Simulation summary

## samarium oxide bromide [No. 129]
GAM results
volume: 23.8 Å³ per atom
experimental value: volume 20.50 Å³/atom (diffraction)

## HgZn3S3Te [No. 156]
r2SCAN+rVV10 results
volume: 23.0 Å³ per atom

## TiPd7 [No. 139], +1.2% biaxial strain in the (100) plane
EAM (force field) results
volume: 15.3 Å³ per atom

## arsenopyrite-type iridium dinitride, -1.2% biaxial strain in the (010) plane
r²SCAN results
volume: 9.0 Å³ per atom

## silver selenogallate [No. 31]
GAM results
volume: 28.2 Å³ per atom
experimental value: AgGaSe2 (I-42d): volume 24.42 Å³/atom (diffraction)

## Ti3In2 [No. 166]
GGA-PBEsol results
volume: 18.3 Å³ per atom

## MgO [R3m]
r²SCAN results
volume: 11.8 Å³ per atom
experimental value: MgO (Fm-3m): volume 9.34 Å³/atom (diffraction)

## CdGa4P4Se [No. 160]
BEEF-vdW results
volume: 22.5 Å³ per atom

## RhPt2Al2 [No. 164]
r²SCAN results
volume: 15.0 Å³ per atom

## Ta3W5 [No. 119]
BEEF-vdW results
volume: 16.8 Å³ per atom

## NaMgSb [No. 129]
r²SCAN results
volume: 27.4 Å³ per atom
experimental value: volume 27.57 Å³/atom (diffraction)

## VWCr2 [No. 225]
LDA results
volume: 12.4 Å³ per atom

## Mg3BN3 [P4/mmm]
PET-OMAD-S (machine-learned potential) results
volume: 10.7 Å³ per atom
experimental value: Mg3BN3 (P63/mmc): volume 12.46 Å³/atom (diffraction)

## Hf3ZrN2S2 [No. 156]
MACE-MPA-0 (machine-learned potential) results
volume: 14.7 Å³ per atom

## Ta2Si [I4/mcm], -2.4% biaxial strain in the (110) plane
HSE results
volume: 15.5 Å³ per atom

## CsRbV2N4 [No. 216], -1% uniaxial strain along [110]
r²SCAN results
volume: 17.7 Å³ per atom

## tetragonal scheelite bismuth vanadium tetraoxide [No. 88]
vdW-DF2 results
volume: 14.1 Å³ per atom
experimental value: BiVO4 (Pbcn): volume 13.51 Å³/atom (diffraction)

## Mg3Cd3Pt4Au2 [No. 139]
PET-OMat-S (machine-learned potential) results
volume: 17.4 Å³ per atom

## TaVCu6Zn4 [I4/mmm]
r²SCAN results
volume: 12.8 Å³ per atom

## Sc2GeSe4 [R-3m]
MACE-MPA-0+D3(BJ) (machine-learned potential) results
volume: 24.0 Å³ per atom

## AlPtCu4 [F-43m]
MS1 results
volume: 12.4 Å³ per atom

## Sc3Ti2GaCo6 [No. 71]
r²SCAN results
remark: doubtful
volume: 13.9 Å³ per atom

## Hg4Zn3Se2Te5 [No. 160]
PBE0+SOC results
volume: 30.6 Å³ per atom

## InGa2AlSb4 [No. 12]
HSE results
volume: 24.8 Å³ per atom

## Ba4SeTe3 [No. 47], -2.4% biaxial strain in the (001) plane
SevenNet-l3i5 (machine-learned potential) results
volume: 41.3 Å³ per atom

## cotunnite HfO2 [Pnma], -1% uniaxial strain along [010]
PET-OMat-S (machine-learned potential) results
volume: 10.0 Å³ per atom
experimental value: unstrained HfO2 (P21/c): volume 11.53 Å³/atom (diffraction)

## Mg3ZnO2S2 [C2]
HSE results
volume: 16.1 Å³ per atom

## Be2ScWS3O3 [No. 1]
PET-OMAD-S (machine-learned potential) results
volume: 13.0 Å³ per atom

## ScPt2Pb [No. 225]
r2SCAN+rVV10 results
volume: 18.6 Å³ per atom

## Cu2ZnGeTe4 [No. 121]
HSE results
volume: 27.5 Å³ per atom

## Ag2HgGeS4 [No. 121]
r²SCAN results
volume: 23.2 Å³ per atom

## Zr4SeS [No. 187]
PET-MAD-S 1.6 (machine-learned potential) results
volume: 21.2 Å³ per atom